Computed values

BiNbO4 (space group P-1) | PBEsol | formation energy: -2.18 eV per atom
GaInNSb (space group Pmc21), -1% uniaxial strain parallel to [001] | r2SCAN | density of states within about 0.2 eV of the Fermi level: 0.096 states/eV per atom | energy relative to the unstrained cell: 0.858 meV/atom | uniaxial stress, positive in tension: -1.272 GPa
ordered MnHf0.5Ti0.5O3 (space group R3) | LDA | formation energy: -2.74 eV per atom
zinc metasilicate (space group C2/m), +2% uniaxial strain parallel to [010] | HSE06@PBE | calculated band gap: 4.48 eV
NbCrN2 (space group P4/mmm), AFM stacking of FM (001) layers | PBEsol | density: 7.446 g/cm³ | mean distance to the nearest neighbour: 2.107 Å
rutile zinc fluoride (space group P42/mnm), under 2.5 GPa | PBE+D3 | calculated smallest direct gap: 3.607 eV [measured: ZnF2 (P42/mnm) at ambient pressure: band gap 7.0 eV]
Ni6PtFe (space group P4/mmm) | r2SCAN | net magnetic moment: 0.99 μB per atom
MgCoPb2O4 (space group P4/mmm) | PBEsol | formation energy: -1.06 eV per atom
B2 CuZn | r²SCAN+rVV10 | volume: 12.3 Å³ per atom [measured: volume 12.77 Å³/atom (diffraction)]
ordered SrHf0.5Ti0.5O3 (space group P4/mmm), under 2.5 GPa | MACE-MPA-0 (machine-learned potential) | volume: 13.1 Å³ per atom
ordered GaSe0.875S0.125 (space group P3m1) | LDA | formation energy: -0.59 eV per atom
gallium selenide, isolated sheet | PBE | ionization potential: 5.83 eV
Ni3Fe4 (space group Immm), -3.6% biaxial strain parallel to (001) | PBEsol | lattice constant a: 2.388 Å | lattice constant b: 3.372 Å | lattice constant c: 18.03 Å | density: 9.140 g/cm³ | mean distance to the nearest neighbour: 2.388 Å | shortest distance from Ni to its first shell of neighbours: 2.388 Å
Ti2ScRbO6 (space group I-42m) | PBEsol | density: 4.779 g/cm³ | mean distance to the nearest neighbour: 2.058 Å | lattice constant a: 5.346 Å | lattice constant c: 7.832 Å | mean distance from the Ti site to its 6 nearest neighbours: 1.975 Å
MgPbF4 (space group Pmn21) | rev-vdW-DF2 | formation energy: -2.95 eV per atom
sodium bismuth titanate (space group P4mm) | LDA | formation energy: -2.79 eV per atom